{"formula": "SiC", "sg": "#36", "xc": "r2SCAN", "bulk modulus [GPa]": 223, "experiment": "SiC (phase not stated): bulk modulus 224 GPa"}
{"formula": "LaPaTi₂N₄", "sg": "#59", "xc": "r2SCAN", "bulk modulus [GPa]": 197}
{"formula": "MgScAlSe₄", "sg": "#74", "xc": "r2SCAN", "bulk modulus [GPa]": 69}
{"formula": "hexagonal GaTe", "sg": "P63/mmc", "xc": "r²SCAN+rVV10", "bulk modulus [GPa]": 26, "experiment": "GaTe (C2/m): bulk modulus 36.1 GPa (high-pressure diffraction)"}